intermetallic Sr2Mg17 [R-3m, no. 166] | r2SCAN meta-GGA | cell volume per atom 25.8 Å^3/atom; vs measured: Sr2Mg17 (P63/mmc): volume = 26.19 Å³/atom (diffraction)
Si(SeO3)2 [P21/c, no. 14] | GGA-PBE | cell volume per atom 13.7 Å^3/atom